DFT results

[rev-vdW-DF2] C5Ge3Si4Sn4 (P3m1): volume per atom = 17.3 Å³ per atom
[LDA] GeN2OSi (Cc): CBM effective mass = 0.47 m₀
[PET-OMat-S (machine-learned potential)] Ge5Si (P3m1), at 1.5 GPa: volume per atom = 22.7 Å³ per atom
[PBE+D3(BJ)] hafnium zirconium chloride HfZrCl8 (P2) (remark: doubtful): CBM effective mass = 6.67 m₀
[PET-OMat-S (machine-learned potential)] Gd2PSe (R-3m), +1.5% biaxial strain in the (0001) plane: ΔE vs. the undeformed cell = 3.956 meV/atom, half-trace of the in-plane stress tensor (compression negative) = 1.718 GPa
[GGA-PBE] Ba2H3NS6 (P-62m): calculated direct gap E_g,dir = 0.809 eV
[HSE06@PBE] aluminum indium antimonide AlInSb2 (P-4m2), +1.5% uniaxial strain along [001], other dimensions held: calculated direct gap E_g,dir = 1.203 eV
[GGA-PBEsol] H2PbO2 (Cm): density ρ = 6.874 g/cm3, ⟨d_NN⟩ = 1.292 Å, lattice parameter a = 6.439 Å, lattice parameter b = 11.36 Å, c = 3.936 Å, lattice parameter β (conventional cell) = 125.9 ° [measured: H2PbO2 (phase not stated): density 5.69 g/cm³]
[rev-vdW-DF2] hafnium(IV) iodide (P2/c): calculated direct gap E_g,dir = 2.237 eV
[r²SCAN] Co2InSb (P21), -0.75% uniaxial strain along [001]: lattice parameter a = 4.975 Å, lattice parameter b = 4.962 Å, c = 4.980 Å, density ρ = 9.592 g/cm3, ⟨d_NN⟩ = 2.530 Å, distance from cobalt to the closest atom in its first coordination shell = 2.500 Å
[GGA-PBE] scandium gallium nitride Sc4GaN5 (C2/m), -1% biaxial strain in the (100) plane: hole effective mass m_h* harmonically averaged over directions = 0.443 m₀, ΔE vs. the undeformed cell = 3.192 meV/atom, half-trace of the in-plane stress tensor (compression negative) = -4.424 GPa
[SevenNet-l3i5 (machine-learned potential)] MgAlSi (P4/nmm): formation enthalpy = -0.01 eV/atom
[GGA-PBE] gallium aluminum phosphide GaAlP2 (P3m1), -0.5% uniaxial strain along [0001]: volume per atom = 20.8 Å³ per atom
[HSE06@PBE] S6Se4W5 (Cm), -2.4% biaxial strain in the (001) plane, other dimensions held: calculated E_gap = 1.36 eV
[GGA-PBEsol] 2H-SiC (P63mc): volume per atom = 10.4 Å³ per atom [measured: volume 10.34 Å³/atom (diffraction)]
[SevenNet-l3i5 (machine-learned potential)] barium scandium tantalum oxide Ba2ScTaO6 (P4/mmm): volume per atom = 14.5 Å³ per atom